| compound | space group | system | measured | method | remark | result |
|---|---|---|---|---|---|---|
| ScTi3N4 | Cmmm | (201) surface | - | RPBE | - | RPBE molecular adsorption energy of H2O -0.38 eV |
| Na3Ba9Rh2 | P-3m1 | - | - | r2SCAN meta-GGA | - | calculated density 3.46 g/cc; formation energy with respect to competing phases -7 meV/atom; cohesive energy Ec 2.48 eV/atom; density of states at the Fermi level 0.64 per eV per atom |
| rhombohedral Bi2SnSe4 | R-3m | - | - | HSE06+D3 | - | calculated bandgap energy 0.52 eV |
| (31-1)-oriented monoclinic Y2Zr2N3 surface | C2/m | - | - | r2SCAN meta-GGA | - | surface formation energy 1.30 J/m² |
| Ca3Si2O7 | Ima2 | - | - | a hybrid's calculation of manganese's light (HSE06 ΔSCF on r²SCAN+U's structure, scaled to measurement) | - | luminescence energy of divalent manganese 2.171 eV |
| BaInSn | P63/mmc | (10-14) surface | - | RPBE | - | adsorption energy of atomic oxygen at the GGA-RPBE level -0.39 eV; RPBE-calculated adsorption energy E_ads for CO -0.25 eV; ΔE(*O) − ΔE(*CO) (GGA-RPBE) -0.14 eV |
| tetragonal YbNi4P2 | P42/mnm | - | - | r2SCAN meta-GGA | - | E_f -0.82 eV/atom |
| β-Na2U2O7 | - | - | - | r2SCAN meta-GGA | - | G 39 GPa; Young modulus 98 GPa |
| Cu2MgSnTe4 | I-42m | interstitial Ag | - | a hydrogen-like model (on r²SCAN+rVV10's band mass) | a hydrogen-like estimate | donor energy level below the bottom of the conduction band 0.03 eV; deepest defect level measured from the nearest band edge 0.03 eV |
| orthorhombic Ag4Cd3Sn | Pmma | - | - | r2SCAN meta-GGA | - | average volume per atom 19.4 Å^3/atom |
| cubic Pb15YbSe16 | Im-3m | spin-restricted | - | r²SCAN+rVV10 | - | average volume per atom 28.7 Å^3/atom |
| HfSe5 | Cmcm | neutral Hf vacancy, Hf-rich | - | r²SCAN+rVV10 | - | defect formation enthalpy ΔHf 6.76 eV |
| BaCoSiO4 | P63 | - | - | HSEsol | - | average volume per atom 14.5 Å^3/atom |
| calcioaravaipaite (Ca2PbAlF9) | - | - | - | r2SCAN meta-GGA | - | E_f -3.76 eV/atom |
| NdZnAsO | R-3m | - | NdZnAsO (P4/nmm): optical gap 1.9 eV (roughly, at an unstated temperature, by optical measurement) | HSE06 hybrid DFT | 4f levels left out | calculated bandgap energy 1.60 eV |
| Cd4BeSe5 | I-4 | - | - | DD-r²SCANH with spin-orbit coupling | - | calculated bandgap energy 2.23 eV |
| (110)-oriented tetragonal BaAl4Sb2O12 surface | I4/m | - | - | r2SCAN meta-GGA | - | ionization potential (IP) 5.96 eV |
| triclinic HfTe7Se8O32 | P1 | - | - | r²SCANh | - | average volume per atom 15.5 Å^3/atom |
| Cs3BP2 | C2/c | (110) surface | - | r2SCAN meta-GGA | - | surface formation energy 0.20 J/m² |
| triclinic AgSi23O48 | P1 | - | - | r2SCAN meta-GGA | the magnetic order is undecided | maximum local moment m_max 0.77 μB; μ0M 0.02 T; energetic preference for ferromagnetism over the lowest-lying alternative ordering 0.0 meV per magnetic atom |
| trigonal FeCo4Ga | P3m1 | - | - | r2SCAN meta-GGA | - | maximum local moment m_max 3.00 μB; μ0M 1.67 T; magnitude of the spin polarization at the Fermi level 58 %; energetic preference for ferromagnetism over the lowest-lying alternative ordering 83 meV per magnetic atom |
| (110)-oriented chalcopyrite CuGaTe2 surface | - | - | - | RPBE | - | adsorption energy of atomic hydrogen at the GGA-RPBE level 0.48 eV |
| Ag2SnSeS2 | Imm2 | - | - | r²SCAN+rVV10 | - | calculated bandgap energy 0.00 eV |
| triclinic Co8AuGe8Te7 | P1 | - | - | r2SCAN meta-GGA | - | G 69 GPa; Young modulus 171 GPa |